Simulation summary

We ran r2SCANh on monoclinic HfB₂O₅ (space group P2₁/c) and found that its mean atomic volume is 8 A^3/atom. We ran r²SCAN on CuSbSe (space group Pmn21) and found that its mean atomic volume is 21 A^3/atom. We ran r²SCAN on orthorhombic LaGe (space group Cmcm) and found that its mean atomic volume is 27 A^3/atom. As measured, LaGe (Cmcm) has a volume of 26.46 Å³/atom (diffraction). We ran r2SCAN+rVV10 on orthorhombic SrGeOSe₂ (space group P2₁2₁2₁) and found that its mean atomic volume is 24 A^3/atom. We ran HSE on orthorhombic SrTi₂O₅ (space group Pmmn) and found that its mean atomic volume is 14 A^3/atom. When SrTi2O5 (Cmm2) is measured, the volume is 24.65 Å³/atom (diffraction). We ran HSE on elpasolite Cs₂NaMoCl₆ and found that its mean atomic volume is 29 A^3/atom. We ran r²SCAN on monoclinic Sr₂GdIrO₆ (space group C2/m) and found that its mean atomic volume is 14 A^3/atom. We ran r2SCAN+rVV10 on orthorhombic BaLuAgSe₃ (space group Cmcm) and found that its mean atomic volume is 26 A^3/atom. We ran r²SCAN on tetragonal Zn₂SiTe₄ (space group I4̄2m) and found that its mean atomic volume is 31 A^3/atom. When Y2RhAg (space group P4/mmm) is calculated with r2SCAN+rVV10, the mean atomic volume is 22 A^3/atom. When trigonal BaMgO₂ (space group P3₁21) is calculated with r²SCAN, the mean atomic volume is 17 A^3/atom. When tetragonal BaCuSF (space group P4/nmm) is calculated with HSE, the mean atomic volume is 19 A^3/atom. When monoclinic AgPt₂Se₂S₂ (space group P2/m) is calculated with r2SCAN+rVV10, the mean atomic volume is 20 A^3/atom. We ran r²SCAN on orthorhombic Pt₃ZnB (space group Cmcm) and found that its mean atomic volume is 14 A^3/atom. We ran r2SCAN+rVV10 on rhombohedral Mg₃WO₆ (space group R3̄) and found that its mean atomic volume is 11 A^3/atom. When orthorhombic Tl₂TiO₃ (space group Pnma) is calculated with r²SCAN, the mean atomic volume is 19 A^3/atom. We ran r2SCAN+U on orthorhombic BeRh₂O₄ (space group Pnma) and found that its mean atomic volume is 10 A^3/atom. We ran r²SCAN on hexagonal Sc₄SbS₃ (space group P6₃/mmc) and found that its mean atomic volume is 19 A^3/atom. We ran r2SCAN+rVV10 on monoclinic Mg₃Ga₂P₄ (space group C2/c) and found that its mean atomic volume is 20 A^3/atom. When hexagonal YAuSi (space group P6̄2m) is calculated with r²SCAN, the mean atomic volume is 20 A^3/atom. In the lab, YAuSi (P63mc) shows a volume of 20.03 Å³/atom (diffraction). We ran r²SCAN on monoclinic BaSr₃Sn₄O₁₂ (space group Pm) and found that its mean atomic volume is 13 A^3/atom. When double perovskite Ba2MnMoO6 (space group Fm-3m) is calculated with r2SCAN+U, the mean atomic volume is 14 A^3/atom. When it is measured, the volume is 13.62 Å³/atom (diffraction). We ran r²SCAN on orthorhombic Pb₃O₄ (space group Pbam) and found that its mean atomic volume is 17 A^3/atom. When Pb3O4 (P42/mbc) is measured, the volume is 18.20 Å³/atom (293 K, diffraction). We ran r2SCAN+rVV10 on hexagonal VSi₂ and found that its mean atomic volume is 12 A^3/atom. Experimentally, it has a volume of 12.82 Å³/atom (diffraction). We ran r2SCAN+rVV10 on orthorhombic Ba₂Sn₂Bi (space group Immm) and found that its mean atomic volume is 37 A^3/atom. We ran r²SCAN on tetragonal HoMn₂Ge₂ (space group I4/mmm) and found that its mean atomic volume is 18 A^3/atom. When TiGe4O10 (space group P-1) is calculated with r²SCAN, the mean atomic volume is 10 A^3/atom. When rhombohedral InSiTe₃ (space group R3̄) is calculated with r2SCAN+rVV10, the mean atomic volume is 31 A^3/atom. When orthorhombic CsSbTeO₆ (space group Imma) is calculated with r²SCAN, the mean atomic volume is 15 A^3/atom. We ran HSE on triclinic Cd₂P₂O₇ (space group P1̄) and found that its mean atomic volume is 13 A^3/atom. Experiment gives Cd2P2O7 (P-1) a volume of 12.12 Å³/atom (292 K, diffraction). We ran r2SCAN+rVV10 on rhombohedral Ag₃SbTe₃ (space group R3c) and found that its mean atomic volume is 28 A^3/atom. We ran r2SCAN+rVV10 on trigonal Pr₂O₂S (space group P3̄m1) and found that its mean atomic volume is 19 A^3/atom.